First-principles data

* ZnCuCl4 in #115: PBE+D3(BJ) cell length a 3.639 Å, c 10.56 Å, D_calc 3.215 g/cc, ⟨dNN⟩ 2.267 Å
* MnFeNi6 in Fm-3m, -2.25% biaxial strain in the (001) plane: MEAM (force field) mean atomic volume 11.1 Å^3/atom
* Gd2Au2GaBi in P-6m2: PET-OMat-S (machine-learned potential) single-crystal elastic constant C44 31.80 GPa
* Al2GaAs3 in #156: PBEsol isotropic shear modulus μ (Hill approximation) 40.62 GPa, polycrystalline Young's modulus (Hill) 102.5 GPa, ν_VRH 0.261, empirical Vickers hardness estimate 6.134 GPa, longitudinal sound speed in the polycrystalline material 5.457 km/s
* 1T-CrTe2 in #164: rVV10 (remark: without LO-TO splitting) highest phonon wavenumber at q = 0 (without LO–TO splitting) 217 cm^-1
* LaCuHf2O6 in P4/mmm, on the lattice of LaCuTi2O6: HSEsol calculated lowest direct bandgap 2.724 eV
* In2GaAlS6 in P-6m2, at 2 GPa: HSE06@PBE calculated lowest direct bandgap 1.220 eV
* Pb2Ge3Si3 in #8: PBEsol mean atomic volume 25.4 Å^3/atom
* ScSb3Se2Te4 in #160: LDA E_f -0.47 eV per atom
* SnZrTe4, 2D sheet: PBE electronic DOS in a window of about ±0.2 eV centered on the Fermi energy 0.323 states/eV per atom
* Hf3Ge2 in #194: PBE (remark: without LO-TO splitting) highest phonon wavenumber at q = 0 (without LO–TO splitting) 237 cm^-1
* AlIn3P4 in #156: HSEsol calculated energy gap 1.88 eV; vs lab value: AlIn3P4 (alloy, P63mc): band gap = 2.05 eV (nanostructure, 300 K, cathodoluminescence)
* Mg2GeZnO4 in Amm2: HSE06 calculated energy gap 2.20 eV
* K2IBr in #123: PBE+D3 (remark: without LO-TO splitting) highest phonon wavenumber at q = 0 (without LO–TO splitting) 138 cm^-1
* HfWN2 in Pmm2: PET-MAD-S 1.6 (machine-learned potential) total energy with respect to the P-6m2 configuration with 25% unlike-atom pairs -61.87 meV/atom
* AlLa3Ge in #221: PET-OMat-S (machine-learned potential) E_f -0.11 eV per atom
* SnSi2GeO8 in #2: PBE0 calculated energy gap 5.27 eV
* TiHf2N3 in #164, -1.5% isotropic strain within the (0001) plane: PBE electronic DOS in a window of about ±0.2 eV centered on the Fermi energy 0.333 states/eV per atom
* HgCdPCl in #25, -2.4% isotropic strain within the (010) plane: PBE (remark: without LO-TO splitting) highest phonon wavenumber at q = 0 (without LO–TO splitting) 361 cm^-1
* Al2CuAg in #187, -1% isotropic strain within the (0001) plane: PBEsol electronic DOS in a window of about ±0.2 eV centered on the Fermi energy 0.235 states/eV per atom, mean biaxial stress (tension positive) -2.331 GPa
* MgCdCl4, sheet: r2SCAN calculated lowest direct bandgap 5.092 eV
* MoRuHfN3 in #107: revPBE electronic DOS in a window of about ±0.2 eV centered on the Fermi energy 0.755 states/eV per atom
* Al5Ni2 in #139: MACE-MPA-0 (machine-learned potential) mean atomic volume 13.9 Å^3/atom
* CoMnGeSi in #4, +2% (001) biaxial strain, out-of-plane dimension fixed: PBEsol (remark: doubtful) total magnetic moment per atom 0.46 μB per atom
* Ga4PAs3 in #7: PBEsol mean atomic volume 22.0 Å^3/atom
* Cd2YNbO6 in Cc, on the lattice of Mg2YNbO6: r2SCAN electron effective mass 1.07 m₀
* AlGaInN3 in #8: PBEsol avg. NN distance at the N site (4 neighbors) 2.003 Å
* Ti7HfSi7Ge in #6, under 1.5 GPa: r2SCAN mean atomic volume 15.1 Å^3/atom
* Ni6PtCo3Fe2 in #6, -1% isotropic strain within the (010) plane: EAM (force field) mean atomic volume 11.1 Å^3/atom
* Pb2SSe in R-3m: PBEsol mean atomic volume 26.9 Å^3/atom
* Ti5Se4 in I4/m, +0.75% biaxial strain in the (001) plane: PBE electronic DOS in a window of about ±0.2 eV centered on the Fermi energy 0.774 states/eV per atom, strain energy per atom 1.179 meV/atom, mean biaxial stress (tension positive) 1.235 GPa
* HfTi3O8 in Cm: PBE electron effective mass 0.74 m₀